Calculated properties

formula, space group, functional, remark, result, measured
Co8N (cobalt nitride), Fm-3m, DFT-r2SCAN, -, bulk modulus B0 221 GPa, -
Mn-Fe-Ga compound MnFeGa, P63/mmc, DFT-r2SCAN, -, average volume per atom 13.3 Å3/atom, -
Ca3Y4O9 (calcium yttrium oxide), R32, DFT-HSE06, -, theoretical Eg^dir 5.39 eV, -
Gd3CuO6, R-3, r2SCAN+U, -, average volume per atom 13.9 Å3/atom, -
ZrNb3N4, Pm-3m, DFT-r2SCAN, -, bulk modulus B0 307 GPa, -
Pb3GeO5, P21, r2SCANh, -, net magnetic moment μ 0.00 Bohr magnetons per atom, -
AlSb, F-43m, DFT-HSE06, -, theoretical energy band gap 1.76 eV, "band gap 1.58 eV (zincblende, 300 K)"
quadruple perovskite Mn4Cu3CaO12, Im-3, DFT-r2SCAN, -, shear modulus of elasticity 136 GPa; modulus of elasticity in tension 341 GPa, -
In3CrO6 (indium chromium oxide), Ia-3, DFT-r2SCAN, -, crystallographic density Dx 6.66 g/cm³; decomposition energy (negative if stable) 37 meV per atom; E_coh 4.73 eV per atom, -
NiSnSb (nickel tin antimonide), P21/c, DFT-r2SCAN, -, average volume per atom 20.7 Å3/atom, -
Sm2WN4 (samarium tungsten nitride), Fddd, DFT-r2SCAN, 4f moments left out, net magnetic moment μ 0.00 Bohr magnetons per atom, -
YNi2Ge2 (yttrium nickel germanide), I4/mmm, the RPA on the bulk modulus (on r2SCAN's orbitals), -, bulk modulus in the random-phase approximation 134.8 GPa, -
K2ZnTe2 (potassium zinc telluride), Ibam, DFT-r2SCAN, -, electronic part of the relative permittivity at the r²SCAN level 4.54, -
rock-salt SrSe, -, DFT-r2SCAN, -, crystallographic density Dx 4.48 g/cm³; E_coh 4.54 eV per atom, "density 4.54 g/cm³, cohesive energy 776 kJ/mol (heats of formation)"
Ni-Be-Al compound NiBe4Al, F-43m, DFT-r2SCAN, -, crystallographic density Dx 3.74 g/cm³; decomposition energy (negative if stable) -31 meV per atom; E_coh 4.21 eV per atom; N(EF) 0.21 per eV per atom, -
TiCrSbO6, P42nm, r2SCAN+U, -, shear modulus of elasticity 115 GPa; modulus of elasticity in tension 294 GPa, -
CaS2H2, Pnnm, DFT-r2SCAN, -, average volume per atom 19.5 Å3/atom, -
C4H4N8, P21/c, DFT-r2SCAN, -, average volume per atom 10.9 Å3/atom, "volume 10.18 Å³/atom (100 K, diffraction)"
Th2TiAl3, R-3m, revTPSS, -, net magnetic moment μ 0.00 Bohr magnetons per atom, -
CoTeO3, Pnma, DFT-r2SCAN, -, average volume per atom 12.0 Å3/atom, -
Bi12SnO20 (bismuth tin oxide), I23, DFT-r2SCAN, -, E_f -1.33 eV per atom, -
Ag2InGaTe4 (silver indium gallium telluride), I-4, r2SCAN+rVV10, -, average volume per atom 31.8 Å3/atom, -
V5As3 (vanadium arsenide), P63/mcm, DFT-r2SCAN, -, shear modulus of elasticity 72 GPa; modulus of elasticity in tension 181 GPa, -
Na2SnTe4 (sodium tin telluride), P21/c, DFT-r2SCAN, -, average volume per atom 36.5 Å3/atom, -